formula & symmetry & case & method & volume per atom [Å³ per atom] & experiment \\
\hline
B2 TiOs & Pm-3m & - & DFT-r2SCAN & 14.6 & volume 14.61 Å³/atom (diffraction) \\
AlB2-type yttrium diboride & P6/mmm & (10-10) in-plane biaxial strain of +0.75% & PET-MAD-S 1.6 (machine-learned potential) & 12.4 & unstrained YB2 (P6/mmm): volume 11.98 Å³/atom (diffraction) \\
Ga3AlSb4 & R3m & - & PET-OMAD-S (machine-learned potential) & 28.7 & - \\
TiAl3-type InPd3 & I4/mmm & - & PET-OMAD-S (machine-learned potential) & 15.6 & - \\
B2 ScAg & Pm-3m & - & PET-OMat-S (machine-learned potential) & 20.3 & volume 19.86 Å³/atom (diffraction) \\
face-centered cubic titanium & - & - & DFT-PBEsol & 16.7 & Ti (P63/mmc): volume 17.66 Å³/atom (diffraction) \\
zinc-blende gallium antimonide & - & P = 1 GPa & MS2 & 28.0 & - \\
3R-cuprous aluminate & - & - & DFT-PBE & 10.3 & volume 10.04 Å³/atom (diffraction) \\
B2 KCl & Pm-3m & - & DFT-PBEsol & 26.2 & KCl (Fm-3m): volume 31.15 Å³/atom (diffraction) \\
Ta1 W3 & P4_2/mmc & - & DFT-r2SCAN & 16.6 & - \\
Lu1 S2 Ta1 & P-6m2 & - & DFT-PBEsol & 20.2 & - \\
Ga2AlPSb2 & I-4m2 & - & DFT-PBEsol & 25.8 & - \\